Computed values

CuIn₄GaS₈ (space group F-43m) by PET-OMAD-S (machine-learned potential) -> Voigt–Reuss–Hill shear modulus 8.15 GPa, polycrystalline Young's modulus (Hill) 23.58 GPa, elastic stiffness constant C11 100.8 GPa, elastic stiffness constant C12 60.48 GPa, elastic stiffness constant C44 3.98 GPa
InAlO₃ (space group C2/m), P = 6 GPa by PBE -> electron effective mass m* 0.29 mₑ
InGa₄P₃As₂ (space group R3m), (10-10) biaxial strain, ε = +2% by PBE -> calculated smallest valence-to-conduction band gap at the same k-point 0.581 eV
Na2ZnMnO4 (space group P-6m2) by PBE -> total magnetic moment per atom 0.36 μ_B/atom
In4P3As (space group Cm), +1.5% biaxial strain in the (001) plane by GW (G0W0 from PBE) -> calculated smallest valence-to-conduction band gap at the same k-point 0.635 eV
In4Te2SeS (space group P3m1) by PBE+D3(BJ) -> cell volume per atom 31.2 Å³ per atom
SnCO₄ (space group I-4), (001) biaxial strain, ε = -1.2% by PBEsol -> calculated smallest valence-to-conduction band gap at the same k-point 3.188 eV
AuGaSe₂ (space group P3m1) by PBEsol -> cell volume per atom 25.3 Å³ per atom
wurtzite cadmium selenide (space group P6₃mc), +3% uniaxial deformation along [0001] by PBEsol -> cell volume per atom 28.6 Å³ per atom [experiment: unstrained CdSe (P63mc): volume 28.05 Å³/atom (diffraction)]
GeSb₂SeTe₃, nanosheet by PBEsol (remark: doubtful) -> E_vac − E_CBM 4.31 eV
InTaCl₈ (space group P2) by PET-OMAD-S+D3(BJ) (machine-learned potential) -> cell volume per atom 25.2 Å³ per atom
Na3As-type sodium phosphide by PBEsol -> lowest q = 0 optical phonon frequency ν_opt (minus sign if imaginary) 85.69 1/cm
NaTlSb2Se4 (space group C2/m), +1% uniaxial strain along [001] by PBEsol -> lowest q = 0 optical phonon frequency ν_opt (minus sign if imaginary) 46.90 1/cm
ordered TaSi₀.₅Ge₁.₅ (space group Amm2), constrained to the W₂SiGe₃ lattice by r²SCAN -> electronic density of states near the Fermi level (within about 0.2 eV) 0.249 states/eV per atom
Zn₂GeHfO₆ (space group R3) by MACE-MPA-0+D3(BJ) (machine-learned potential) -> lowest q = 0 optical phonon frequency ν_opt (minus sign if imaginary) 113.8 1/cm
WMoC2 (space group Pmm2) by PBEsol -> cell volume per atom 10.3 Å³ per atom